First-principles data

## CoAs2 [P21/c], (001) surface, 5.3 Å film
rVV10 results
workfunction: 4.7 eV

## Mn2VSbTe5 [#156], nanosheet, 2-layer-thick film
PBE+D3(BJ) results
remark: doubtful
workfunction: 5.0 eV

## ordered Mg0.6Zn0.4O(100) slab [#12], d_slab = 17.5 Å
DFT (PBE) results
workfunction: 5.2 eV

## AgCuAl2(110) slab [#47], d_slab = 10.2 Å
DFT (LDA) results
workfunction: 4.5 eV

## Cr2GaC MAX phase [P63/mmc], (11-20) surface, 7.1 Å film
DFT (PBE) results
remark: doubtful
workfunction: 4.0 eV

## WP2 [Cmc21], (010) surface, 11.1 Å film
DFT (PBE) results
workfunction: 5.0 eV

## Ir2Se3(010) slab [#60], d_slab = 6.3 Å
LAK results
workfunction: 5.2 eV

## Ba2Sn [Pnma], (010) surface, 8.5 Å film
DFT (PBE) results
workfunction: 2.6 eV

## Ru3Co4 [C2/m], (100) surface, 12.4 Å film
DFT (PBE) results
workfunction: 4.8 eV

## C, N_C in a sheet, 1 in every 32 substituted
DFT (PBEsol) results
remark: doubtful
workfunction: 3.5 eV

## hcp Sc [P63/mmc], (0001) surface, 7.6 Å film
DFT (PBE) results
workfunction: 3.5 eV
measured: Sc (P63/mmc): work function 3.5 eV

## RuB2, (100) surface slab, thickness ≈ 7 Å
DFT (LDA) results
workfunction: 5.2 eV

## PtSn4 [Ccce], (001) surface, 12.8 Å film
rev-vdW-DF2 results
workfunction: 4.4 eV
measured: PtSn4 (orthorhombic PtSn4, Ccce): work function 4.7 eV (film, (010) face, photoemission secondary electron cut-off)

## Al2Cu, (100) surface slab, thickness ≈ 13 Å
DFT (PBE) results
workfunction: 4.2 eV

## TaNbC2 [P-6m2], (11-20) surface, 9.2 Å film
DFT (LDA) results
workfunction: 4.4 eV

## Cu2NiSn(010) slab [#11], d_slab = 6.4 Å
DFT (PBEsol) results
workfunction: 4.7 eV

## WMo2N3 [P-6m2], (11-20) surface, 5.7 Å film
DFT (PBEsol) results
workfunction: 4.5 eV

## hcp Hf(10-10) slab, d_slab = 13.7 Å
DFT (PBE) results
workfunction: 3.9 eV
measured: Hf (hcp, P63/mmc): work function 3.9 eV (photoemission)

## NiPtGeSi(100) slab [#31], d_slab = 5.3 Å
DFT (PBEsol) results
workfunction: 4.7 eV

## ScGaS3 [#156], nanosheet, 2-layer-thick film
DFT (LDA) results
remark: doubtful
workfunction: 3.9 eV

## LiAg2, (001) film, about 14 Å thick ({0001} on the underlying hexagonal axes), with Cd for the outermost Ag
DFT (PBEsol) results
workfunction: 4.1 eV

## TiSi(100) slab [#65], d_slab = 9.0 Å
DFT (PBEsol) results
workfunction: 4.0 eV

## rutile VO2 [P42/mnm], (100) surface, 6.8 Å film
revPBE results
workfunction: 5.4 eV
measured: VO2 (P21/c): work function 4.81 eV

## PdNiSi2(010) slab [#31], d_slab = 5.4 Å
DFT (PBEsol) results
workfunction: 5.0 eV